Computed values

Ru3Ir4Co [Amm2], +1.5% uniaxial deformation along [100]; MACE-MPA-0 (machine-learned potential); volume 14.0 Å³ per atom
L12 TiCo3 [Pm-3m]; LDA (remark: doubtful); volume 10.6 Å³ per atom [experiment: volume = 11.38 Å³/atom (diffraction)]
Pt4Pd5 [I4/mmm]; PBEsol; volume 14.9 Å³ per atom
CsNiF3 [Pm-3m]; r2SCAN; volume 14.6 Å³ per atom [experiment: CsNiF3 (P63/mmc): volume = 17.60 Å³/atom (diffraction)]
Sc3Au2Cu [P-3m1]; BLYP; volume 19.6 Å³ per atom
Ca2UAs2O10 [C2/m]; r2SCAN; volume 13.8 Å³ per atom
Sr2CrNbO6 [C2/m], ↑↓↑↓ spin stacking of (110) planes; PBEsol; volume 12.0 Å³ per atom
YTaN2O [P4mm], P = 10 GPa; HSE06; volume 12.6 Å³ per atom
TaTi3C2Ge2 [Pmm2], +0.8% uniaxial deformation along [001]; PBEsol; volume 14.0 Å³ per atom
PbSnO3 [C2/m]; r2SCAN+rVV10; volume 15.2 Å³ per atom [experiment: PbSnO3 (Fd-3m): volume = 15.39 Å³/atom (diffraction)]
Ca2PdCuP2 [P-6m2], +2% biaxial strain in the (0001) plane; LDA; volume 18.7 Å³ per atom
V4CrMn [P4/mmm], (100)-plane biaxial strain: -1.2%; PET-OMat-S (machine-learned potential); volume 12.3 Å³ per atom
LaO2 [P42/mnm]; SevenNet-l3i5 (machine-learned potential); volume 16.4 Å³ per atom
Cu2CdSnTe4 [I-4]; r2SCAN; volume 30.2 Å³ per atom
InGa7Se7S [P3m1], (0001)-plane biaxial strain: +3%; rev-vdW-DF2; volume 26.1 Å³ per atom
Nb3ZnIn2 [P4/mmm], at 3 GPa; r2SCAN; volume 17.9 Å³ per atom